Calculated properties

## intermetallic CuAuSn8 [#21]
WC results
volume: 24.6 Å³/atom

## intermetallic HoCoGa4 [#63]
DFT-PBE results
volume: 17.1 Å³/atom

## ruthenium cobalt silicide RuCoSi4 [#166]
DFT-PBEsol results
density of states within about 0.2 eV of the Fermi level: 0.354 states/eV per atom

## Ge2SiN4 [Cc], -1% uniaxial strain along [010]
hybrid DFT (HSE06) results
theoretical smallest direct gap: 4.401 eV

## Pb7 S4 Se4 Sn1 [#65], (100)-plane biaxial strain: -1%
DFT-PBE results
volume: 28.0 Å³/atom

## WSe3 (tungsten triselenide) [#191]
DFT-PBE results
density of states within about 0.4 eV of the Fermi level: 0.744 states/eV per atom

## ordered Ga0.5Al0.5P [#156], -1.5% strain applied along the [11-20] axis
DFT-PBE results
mean transverse strain: 0.335 %

## C1 Hf2 Si1 [#166], constrained to the Ta2CSi lattice
DFT-PBE results
mean distance to the nearest neighbour: 2.346 Å
mean distance from the Hf site to its 3 nearest neighbours: 2.220 Å

## ZnGeN2 [R-3m]
DFT-PBEsol results
remark: doubtful
mean electronic relative permittivity: 8.639
long-wavelength refractive index (mean over directions): 2.939
experiment: ZnGeN2 (alloy, P63mc): refractive index 2.35 (film, at 632.8 nm, rutile prism coupling)

## Mo1 S1 Se3 W1 [#156], (0001)-plane biaxial strain: -2%
PBE+D3(BJ) results
strain normal to the (0001) plane: 0.782 %

## Fe1 S1 Te1 [#14], +1% strain applied along the [010] axis
DFT-PBE results
lattice constant a: 5.884 Å
lattice constant b: 5.986 Å
lattice constant c: 5.959 Å
density: 6.846 g/cm³
mean distance to the nearest neighbour: 2.391 Å
shortest distance from Te to its first shell of neighbours: 2.468 Å

## O6 Se2 Ti1 Zr3 [#6]
DFT (r2SCAN) results
formation energy: -2.98 eV/atom